Formula & Symmetry & Case & experiment & Theory & Volume [Å³ per atom] \\
\hline
intermetallic Zn$_{3}$Ir & I4/mmm, tetragonal & - & - & r²SCAN & 13.6 \\
LaSnP2 & P4/mmm & - & - & r²SCAN & 25.5 \\
MoAs$_{2}$ (molybdenum arsenide) & C2/m, monoclinic & started as C2 & MoAs2 (C2): volume 16.77 Å³/atom (diffraction) & PET-OMAD-S (machine-learned potential) & 16.5 \\
intermetallic AgSn$_{2}$ & Fm$\bar{3}$m, cubic & +1.6% biaxial strain in the (111) plane & - & r2SCAN+SOC & 25.4 \\
Pt$_{3}$CdO$_{6}$ (platinum cadmium oxide) & Cmmm, orthorhombic & - & - & r²SCAN & 11.7 \\
CSe & Pnma, orthorhombic & at 0.5 GPa & - & rVV10 & 24.2 \\
PdAuIn2 & P-3m1 & -1.5% biaxial strain in the (0001) plane & - & PBEsol & 20.4 \\
WTi$_{2}$Si$_{6}$ (tungsten titanium silicide) & C222, orthorhombic & - & - & r²SCAN & 13.7 \\